1. ScRh4 [C2/m], Lu at the Sc position, 1/6 substitution: HSE density of states within about 0.4 eV of the Fermi level 0.659 states/eV per atom
2. Zr3FeSi3 [C2/m], Ge substituting for Si (next to 3 Fe), 1 in 18: HSE (remark: doubtful: it includes the strain energy of another functional's geometry) substitution energy 0.65 eV
3. TaIrAl2 [P4/mmm]: r²SCAN-L density of states within about 0.4 eV of the Fermi level 0.260 states/eV per atom
4. Cr4FeAl6 [Immm]: GGA-PBEsol (remark: not the ground state) density 4.633 g/cm³, mean distance to the nearest neighbour 2.504 Å, lattice constant a 4.168 Å, lattice constant b 5.991 Å, lattice constant c 12.22 Å, mean distance from Fe to its 8 nearest neighbours 2.557 Å
5. Mo3Al8 [C2/m], (100) surface, 13.5 Å film: GGA-PBEsol surface energy 2.46 J/m2
6. GaAlNP [P-4m2], C at the N position, 1/8 substitution: r²SCAN+rVV10 substitution energy 2.52 eV
7. Nb8Rh [I4/mmm]: TM calculated band gap 0.00 eV
8. MnNiF6 [R-3], (11-20)-oriented surface, 12.4 Å thick film: LDA+U net magnetic moment 0.62 μB/atom
9. La2Pd4AuSb3 [P-4m2], neutral Au self-interstitial, periodic cell with 30 atoms: EV93 density of states within about 0.4 eV of the Fermi level 0.438 states/eV per atom
10. inverse Heusler Fe2CoAl, (110)-oriented surface, 6.0 Å thick film: GGA-PBEsol net magnetic moment 1.44 μB/atom
11. MgBeSe2 [Cm], neutral Se vacancy (next to 2 Be), 48-atom host supercell, chemical potentials taken from the elemental phases: HSE formation energy 4.27 eV
12. orthorhombic GdAlO3: HSE calculated widest gap near the Fermi level 6.657 eV, calculated gap between filled and empty levels 6.657 eV, largest spin moment on one atom 6.938 μB; vs experiment: optical gap 7.08 eV (host exciton energy), ordered moment 6.1 μB (for Gd, below 0.83 of the Néel temperature, neutron diffraction)